Calculated properties

BaHOBr (#156) was studied in r²SCAN, where its cell volume per atom equals 22.0 Å^3/atom. Within r²SCAN+SOC, PtPd2Al (#69) is found to have a cell volume per atom of 14.6 Å^3/atom. Within vdW-DF-cx, ZnRh2In (#225) is found to have a cell volume per atom of 15.0 Å^3/atom. RbK2InCl4 (#10) was studied in r²SCAN, where its cell volume per atom equals 32.7 Å^3/atom. Au2GeSb (#160) was studied in r²SCAN, where its cell volume per atom equals 21.8 Å^3/atom. HfPtNiZn (#44) was studied in HSE12s, where its cell volume per atom equals 15.2 Å^3/atom. Within HSE06, HfZrRh4 (F-43m) is found to have a cell volume per atom of 16.1 Å^3/atom. ScCu5 (#216) was studied in r²SCAN, where its cell volume per atom equals 13.2 Å^3/atom. Ta7Al (Cmmm) was studied in PET-OMat-S (machine-learned potential), where its cell volume per atom equals 18.0 Å^3/atom. Within PBEsol, MgBePb2As4 (#82) is found to have a cell volume per atom of 25.8 Å^3/atom. TiMnRhSi (#216) was studied in MACE-MPA-0 (machine-learned potential), where its cell volume per atom equals 12.8 Å^3/atom. In experiments on unstrained AuSn4 (Aea2), the volume is 24.84 Å³/atom (diffraction). eta-AuSn4 (#68) (uniaxial strain ∥ [001]: -0.8%) was studied in MACE-MPA-0 (machine-learned potential), where its cell volume per atom equals 26.1 Å^3/atom. InAlPSb (#26) was studied in LDA, where its cell volume per atom equals 26.3 Å^3/atom. Within HSE06, CaAuSi (#129) is found to have a cell volume per atom of 21.7 Å^3/atom. Within LDA, BeMgZn2S4 (P-42m) is found to have a cell volume per atom of 18.0 Å^3/atom. CsRbSn2O3 (#166) (ε_biax = -0.8% in the (10-10) plane) was studied in SCAN+rVV10, where its cell volume per atom equals 24.0 Å^3/atom.